Simulation summary

As measured, unstrained Rh (Fm-3m) has a volume of 13.75 Å³/atom (diffraction). Rh (Fm-3m, cubic) (+1% isotropic strain within the (110) plane) was studied in r2SCAN, where its volume equals 13.9 Å³ per atom.

Within PBEsol, Al3 As1 Bi4 In2 (R3m, rhombohedral) is found to have a shear modulus (Hill average) of 19.74 GPa, a Young's modulus (Hill average) of 51.37 GPa, an elastic constant C11 of 72.47 GPa, an elastic constant C12 of 30.98 GPa, an elastic constant C13 of 25.51 GPa and an elastic constant C33 of 78.56 GPa.

C$_{6}$H$_{6}$AlIO$_{2}$ (P-1, triclinic) was studied in RS-DDH, where its calculated band gap equals 5.40 eV.

Ge3 Se5 Sn3 Te1 (P4mm, tetragonal) (+0.8% isotropic strain within the (001) plane) was studied in GW (G0W0@r²SCAN), where its calculated smallest direct gap equals 0.541 eV.

Cs2 La2 Se3 Te1 (P3m1, trigonal) (+1% isotropic strain within the (11-20) plane) was studied in HSE06, where its volume equals 38.4 Å³ per atom.

Within vdW-DF-cx, Ge1 In2 S4 (C2/m, monoclinic) is found to have a hole mass (harmonic mean over directions) of 0.362 m_e.

In the lab, SiO2 (amorphous) shows an electron mass of 0.5 m_e (film, tunnelling effective mass, thermally grown thin oxide, Fowler-Nordheim tunnelling). Within r2SCAN, beta-tridymite SiO$_{2}$ (P6$_{3}$/mmc, hexagonal) (+2.4% [1-100]/[0001] shear strain) is found to have a mean electron effective mass of 0.60 electron masses.

Ge2 O8 Ti1 Zr1 (I-4, tetragonal) (-1.2% isotropic strain within the (001) plane) was studied in SevenNet-0 (machine-learned potential), where its volume equals 10.2 Å³ per atom.